Formula	Symmetry	Case	expt.	Method	Remark	Result
monoclinic Pd7Pt7Li2	#5	-	-	PET-OMat-S (machine-learned potential)	-	shear modulus (Hill average) 58.74 GPa; Young's modulus (Hill average) 158.2 GPa
tetragonal ordered Sc0.5Al0.5N	#123	+1% (110) biaxial strain	-	PBE	doubtful	mean electronic relative permittivity 9.311
rhombohedral PtO8ICl	#146	-	-	HSE06	-	calculated smallest direct gap 1.154 eV
hexagonal Zn9Co2K	#191	at 9 gigapascals	-	PBEsol	-	density of states within about 0.4 eV of the Fermi level 0.658 states/eV per atom
La2Pd2Bi	P4/mbm	-	-	PBEsol	-	formation energy -0.9 eV/atom
wurtzite ZnTe	P63mc	-	ZnTe (P63mc): band gap 2.3 eV (nanostructure, micro-photoluminescence of single nanowires at room temperature)	PBE0	-	calculated band gap 2.7 eV
rhombohedral ordered In0.5Al0.5N	#166	+1% (0001) biaxial strain	In0.5Al0.5N (alloy, wurtzite, P63mc): optical gap 2.56 eV (film, sputtered on sapphire, degenerate n-type 10^20-10^21 cm-3, Burstein-Moss shifted)	HSE06@PBE	-	calculated smallest direct gap 3.352 eV
rutile NbO2	-	-	-	PBEsol	-	density of states within about 0.2 eV of the Fermi level 0.497 states/eV per atom